rutile WO2 (space group P42/mnm), -2.4% biaxial strain in the (001) plane by DFT (PBEsol) -> mean atomic volume 11 Å³ per atom; vs measured: unstrained WO2 (P21/c): volume 11.09 Å³/atom (diffraction)
hexagonal TiS2 (space group P6_3/mmc, #194), ε_[0001] = -1.5%, uniaxial by DFT-LDA -> mean atomic volume 17 Å³ per atom; vs measured: unstrained TiS2 (C2/m): volume 39.12 Å³/atom (diffraction)
rhombohedral Ni3Cu3Sn2 (space group R-3m, #166), under an applied pressure of 10 GPa by DFT (PBE) -> mean atomic volume 13 Å³ per atom
orthorhombic ordered Si0.25Ge0.75O2 (space group Immm, #71), -1% equibiaxial strain in (001) by DFT-LDA -> mean atomic volume 9 Å³ per atom